Calculated properties

## Al2PdIr2FeTi2 (P-4m2), +2% biaxial strain in the (001) plane
HSE12s results
remark: doubtful
mean atomic volume: 14.3 Å3/atom

## Al5P3Sb2 (Imm2)
r2SCAN results
mean atomic volume: 23.7 Å3/atom

## HgZr2Mg2 (I4/mmm)
rev-vdW-DF2 results
mean atomic volume: 21.6 Å3/atom

## Li3Au (Pm-3m)
r2SCAN results
mean atomic volume: 15.5 Å3/atom
observed: Li3Au (Fm-3m): volume = 15.64 Å³/atom (diffraction)

## Ga2Ru2YC (P4/mmm)
PBEsol results
mean atomic volume: 15.0 Å3/atom

## Zn3Al (R-3m), +1.5% biaxial strain in the (0001) plane
HSE06 results
mean atomic volume: 16.1 Å3/atom

## AuMg2Eu (Cmcm)
PBEsol+U results
mean atomic volume: 24.5 Å3/atom

## VTaZrSi6 (P2)
PBEsol results
mean atomic volume: 14.3 Å3/atom

## Sc3Cu3SiSe8 (P-4), -1.2% biaxial strain in the (001) plane
r2SCAN+SOC results
mean atomic volume: 24.5 Å3/atom

## CuPS3 (P42/mnm), at 2 GPa
r2SCAN results
mean atomic volume: 19.8 Å3/atom

## AlGa5InSb7 (R3m)
r2SCAN+SOC results
mean atomic volume: 29.8 Å3/atom

## Hg3MgS4 (P-43m)
PBEsol results
mean atomic volume: 24.6 Å3/atom